Calculated properties

According to HSE06@PBE, ZnSO4 (space group Pnma, No. 62) (remark: doubtful: the cell may not be fully relaxed) has a theoretical band gap of 6.15 eV.
At the GGA-PBEsol level, a sheet of ScTeCl shows a theoretical band gap of 0.80 eV.
At the HSE06@PBE level, CaPdF6 (space group R-3) shows a theoretical band gap of 4.51 eV.
According to HSE06@PBE, K6NbSbSe8 (space group R3, No. 146) has a theoretical band gap of 2.40 eV.
At the LDA+U level, brookite TiO2 (space group Pbca) (+0.8% biaxial strain in the (010) plane) shows a theoretical band gap of 2.68 eV. Experimentally, unstrained TiO2 (brookite, Pbca) has a band gap of 3.0 eV.
At the revPBE level, ordered Hf0.5Zr0.5O2 (space group P-4m2, No. 115) (+3% biaxial strain in the (001) plane) shows a theoretical band gap of 3.76 eV.
According to PBE0@PBE, α-quartz-type AlPO4 (+0.8% biaxial strain in the (0001) plane) has a theoretical band gap of 8.34 eV. In the lab, unstrained AlPO4 (phase not stated) shows an optical gap of 8.1 eV.
According to GW (G0W0@PBE), wurtzite BP (space group P63mc) (+3% uniaxial strain along [11-20]) has a theoretical band gap of 1.33 eV. As measured, unstrained BP (zincblende, F-43m) has a band gap of 2.1 eV (300 K).
At the GW (G0W0@PBE) level, LiSrGaP2 (space group I-4m2, No. 119) (+2% uniaxial strain along [110], other dimensions held) shows a theoretical band gap of 1.15 eV.
At the HSE level, ordered Hf0.25Zr0.25Ti0.5Se2 (space group Pmm2, No. 25) shows a theoretical band gap of 0.00 eV.
At the GGA-PBEsol level, Mg7S6Se (space group Imm2, No. 44) shows a theoretical band gap of 2.81 eV.
According to PBE0@PBE, Y3GaO6 (space group Cmc21) (-0.5% uniaxial strain along [001]) has a theoretical band gap of 6.24 eV. When unstrained Y3GaO6 (Cmc21) is measured, the band gap is 5.49 eV (powder, UV-visible absorption).
At the PBE0@PBE level, an ultrathin sheet of ordered Hf0.5Zr0.5SSe (-1.5% biaxial strain in its plane) shows a theoretical band gap of 2.02 eV.
According to HSE06@PBE, Sn2SSe3 (space group P-3m1) (-0.5% biaxial strain in the (0001) plane) (remark: doubtful: the k-points may have missed a band edge, or a crossing of bands) has a theoretical band gap of 1.27 eV.
According to GGA-PBE, ordered SnCd0.5Zn0.5O2 (space group P4/mmm, No. 123) has a theoretical band gap of 0.00 eV.
At the GGA-PBE level, ordered SnGe0.5Si1.5N4 (space group Pm, No. 6) (+0.5% biaxial strain in the (001) plane) shows a theoretical band gap of 2.01 eV.
According to DFT-LDA, B2NP (space group P3m1, No. 156) (+2% biaxial strain in the (11-20) plane) has a theoretical band gap of 0.25 eV.
At the GFN1-xTB (tight binding) level, Mo6AgS8 Chevrel phase (+1.5% uniaxial strain along [1-100], other dimensions held) shows a theoretical band gap of 0.00 eV. In the lab, unstrained Mo6AgS8 (Chevrel, R-3) shows a band gap of 0 eV (a metal, no gap).
At the HSE06@PBE level, Sr3ZnHF7 (space group Amm2, No. 38) shows a theoretical band gap of 4.18 eV.
According to PBE0@PBE, SnPtS4 (space group P2/m) (+0.5% biaxial strain in the (100) plane) has a theoretical band gap of 1.87 eV.
At the rSCAN level, ScBN2 (space group R3m, No. 160) (on the lattice of AlBN2) shows a theoretical band gap of 3.11 eV.
According to HSE06@PBE, ordered LiTa0.5Nb0.5S3 (space group R3, No. 146) (+1% biaxial strain in the (0001) plane) has a theoretical band gap of 1.82 eV.
At the PBE0@PBE level, 3C-GeC (+3% biaxial strain in the (001) plane, other dimensions held) shows a theoretical band gap of 2.70 eV.
According to WC, Mn3CuZn4 (space group Cmmm, No. 65) has a theoretical band gap of 0.00 eV.
At the PBE0 level, ordered InSb0.5As0.5 (space group P-4m2, No. 115) shows a theoretical band gap of 0.81 eV. When InSb0.5As0.5 (alloy, zinc blende, F-43m) is measured, the band gap is 0.11 eV (film, 5 K, magneto-infrared transmission).
According to GGA-PBEsol, V2O5 (space group Cmmm, No. 65) has a theoretical band gap of 0.00 eV. In experiments on V2O5 (phase not stated), the optical gap is 2.2 eV (undoped).
According to revTPSS, Ca2F3Cl (space group R3m) has a theoretical band gap of 6.24 eV.
According to GGA-PBE, Li4AgBr5 (space group I4/mmm, No. 139) (at 1 GPa) has a theoretical band gap of 1.64 eV.
According to SCAN, HfTa2NbN4 (space group P3m1, No. 156) has a theoretical band gap of 0.00 eV.
At the GGA-PBE level, Sn3Si3C4Ge2 (space group Cm) (+3% biaxial strain in the (001) plane) shows a theoretical band gap of 0.00 eV.
According to vdW-DF, SbBN2 (space group Pmma, No. 51) (on the lattice of AlBN2) has a theoretical band gap of 0.00 eV.
According to vdW-DF, CdCuAl4O8 (space group F-43m) (-1% biaxial strain in the (001) plane) has a theoretical band gap of 0.00 eV.